Simulation summary

DFT (PBE) run on γ-TeO2 finished: unit cell dimension a = 4.476 Å, unit-cell edge length b = 5.111 Å, lattice parameter c = 8.820 Å, mass density = 5.253 g cm⁻³, mean nearest-neighbour distance = 1.899 Å, smallest first-neighbour distance of oxygen = 1.881 Å; vs observed: a = 4.343 Å (single crystal, 296 K, single-crystal X-ray diffraction, on the paper's own axes); TeO2 (paratellurite, P41212): density 5.9 g/cm³ (single crystal, 293 K)
PBE+D3(BJ) run on NbPtS4 [C2/m, no. 12], at a pressure of 0.5 GPa finished: V/N = 19 Å³/atom
HSE06@PBE run on Mg2Zn2S3Se [P3m1] finished: theoretical minimum direct band gap = 2.766 eV
DFT (PBE) run on half-Heusler TaFeSb [F-43m, no. 216] (remark: without LO-TO splitting) finished: top zone-centre optical mode = 265 cm^-1
DFT (PBEsol) run on WTiNb2O8 [Pm, no. 6], -0.5% strain applied along the [001] axis finished: unit cell dimension a = 4.852 Å, unit-cell edge length b = 2.869 Å, lattice parameter c = 9.642 Å, mass density = 6.751 g cm⁻³, mean nearest-neighbour distance = 1.979 Å, smallest first-neighbour distance of tungsten = 1.951 Å
DFT (PBEsol) run on LaNiZn2 [Cmmm], +3.6% uniaxial strain along [010] finished: V/N = 19 Å³/atom
optB88-vdW run on K2CuAs [Cmcm] finished: electron effective mass = 0.32 mₑ
DFT (PBEsol) run on Au3In2Sn [C2/m] finished: unit cell dimension a = 8.252 Å, unit-cell edge length b = 5.331 Å, lattice parameter c = 6.141 Å, mass density = 12.49 g cm⁻³, mean nearest-neighbour distance = 2.742 Å, conventional unit cell angle β = 112.3 deg